Simulation summary

Q: What does r²SCAN+rVV10 give for Pd3BrCl5 [P-1]?
A: The formation energy is -0.63 eV per atom.

Q: What does r²SCAN+rVV10 give for Cs2Ag2Cl5 [P4/mmm]?
A: The volume is 29.6 Å³ per atom.

Task: estimate the r2SCAN result for TiTaN3 [Pnma].
Answer: density 9.32 g/cm³, cohesive energy 6.68 eV/atom and states at Fermi level 0.08 per eV per atom

Q: What does r2SCAN give for YCo2Pb [Pmma]?
A: The largest atomic moment is 2.01 μB, the magnetisation is 0.00 T, the size of the spin polarisation at Fermi level is 0.0 % and the lead of parallel spins over the best other order is -14 meV per magnetic atom.

Task: estimate the r²SCAN+U result for Mn2Fe3VO8 [R-3m].
Answer: volume 11.1 Å³ per atom

Q: What does GW (G0W0 from r²SCAN) give for Al(OH)F2 [I41/amd]?
A: The calculated band gap is 10.38 eV.

Q: What does PBE give for CaMg2P2 [P-3m1]?
A: The calculated least direct gap is 2.33 eV.

Q: What does r²SCAN+D4 give for YBiS3 [Pnma]?
A: The density is 5.65 g/cm³ and the energy above competing phases is 6 meV/atom.

Task: estimate the r²SCAN+rVV10 result for Ba3CuGe5 [P-62m].
Answer: volume 26.5 Å³ per atom

Task: estimate the HSE06 result for ErOF (erbium oxyfluoride) [P4/nmm] (remark: 4f levels left out).
Answer: calculated band gap 4.53 eV

Task: estimate the PBE result for Nd2Au2Bi [P4/mbm].
Answer: density 11.05 g/cm³, energy above competing phases 50 meV/atom and states at Fermi level 0.59 per eV per atom

Task: estimate the r²SCAN+rVV10 result for BaCr2P2 [I4/mmm].
Answer: density 4.98 g/cm³, energy above competing phases -87 meV/atom, cohesive energy 4.21 eV/atom and states at Fermi level 0.50 per eV per atom

Task: estimate the r2SCAN result for Rb3PdF5 [P4/mbm].
Answer: formation energy -2.48 eV per atom

Q: What does r2SCAN give for Zn2P2S6 (zinc phosphorus trisulfide) [P-1]?
A: The calculated band gap is 2.81 eV.
Experimentally, Zn2P2S6 (C2/m) has a band gap of 3.5 eV.

Q: What does HSE06 give for AgGaO2 (silver gallium oxide) [I-42d]?
A: The calculated band gap is 1.63 eV.
Experimentally, AgGaO2 (β, cristobalite type) has a band gap of 2.18 eV.

Task: estimate the PBE result for Pt2Al [C2/m].
Answer: volume 15.1 Å³ per atom

Task: estimate the r2SCAN result for hexagonal yttrium oxide sulfide.
Answer: magnetic moment 0.00 μB per atom

Task: estimate the r2SCAN result for CaBi2 [Cmmm].
Answer: volume 31.3 Å³ per atom
In the lab, CaBi2 (Cmcm) shows a volume of 30.82 Å³/atom (diffraction).

Task: estimate the r2SCAN result for KMnFeAs2 [P42/mmc].
Answer: density 4.37 g/cm³, cohesive energy 3.41 eV/atom and states at Fermi level 0.14 per eV per atom

Task: estimate the PBE result for LaCoO3 (lanthanum cobalt oxide) [P63mc].
Answer: formation energy -2.20 eV per atom
When LaCoO3 (R-3c) is measured, the formation enthalpy is -1232 kJ/mol (powder, 298.15 K, acid solution calorimetry).

Q: What does r²SCAN+D4 give for Si2H4O(OH)F [P1]?
A: The formation energy is -1.21 eV per atom.

Q: What does HSE06 give for Ba2EuWO6 [Fm-3m]?
A: The calculated least direct gap is 0.46 eV.

Q: What does PBE give for LaZnGeH [P4/nmm]?
A: The volume is 17.4 Å³ per atom.

Task: estimate the r²SCAN+U result for Ce2U5O13 [R-3m] (remark: the magnetic order is undecided).
Answer: largest atomic moment 1.73 μB and magnetisation 0.41 T